The (11-20) surface of KLaS2 [R-3m] (12.7 Å film) was studied in r²SCAN+D3(BJ), where its electron affinity equals 1.87 eV.

A Pb atom occupying a Ga lattice site (next to 3 As and 1 P) in ordered GaP0.125As0.875 [I-42m] (1 in 16) was studied in PET-OMAD-S (machine-learned potential), where its ΔE_sub equals 1.56 eV.

PrTiGe [P4/nmm] was studied in SevenNet-l3i5 (machine-learned potential), where its V/N equals 23.0 Å³ per atom. In the lab, it shows a volume of 22.24 Å³/atom (diffraction).

A Se atom occupying a Br lattice site (4-fold site) in CsLi2Br3 [P-4m2] (1 in 24) was studied in HSE06 hybrid DFT, where its calculated largest eigenvalue gap in the neighborhood of the Fermi level equals 3.238 eV, its calculated energy gap between occupied and unoccupied states equals 1.803 eV, its net magnetic moment of the simulation cell (spin only) equals 1 μ_B and its largest atomic spin magnetic moment equals 0.603 μ_B.

The (11-20) surface of SmTlSe2 [R-3m] (4.2 Å film) was studied in r2SCAN meta-GGA, where its VBM depth below vacuum equals 5.25 eV.

Within r2SCAN meta-GGA, the (0 1 0) surface of Zr6C5O [C2/m] (9.9 Å film) is found to have a work function φ of 3.42 eV.

A N atom occupying an O lattice site (next to 3 Mg and 3 Zn) in ordered Mg0.25Zn0.75O [P21/m] (1 in 16) was studied in PBE0, where its calculated largest eigenvalue gap in the neighborhood of the Fermi level equals 1.785 eV, its calculated energy gap between occupied and unoccupied states equals 0.000 eV, its net magnetic moment of the simulation cell (spin only) equals 1 μ_B and its largest atomic spin magnetic moment equals 0.588 μ_B. As measured, Mg0.25Zn0.75O (alloy, wurtzite, P63mc) has a band gap of 3.8 eV (film, 300 K, optical absorption).

Within HSE06 hybrid DFT, In6AlAs5Sb2 [P1] is found to have a calculated largest eigenvalue gap in the neighborhood of the Fermi level of 0.397 eV and a calculated energy gap between occupied and unoccupied states of 0.397 eV.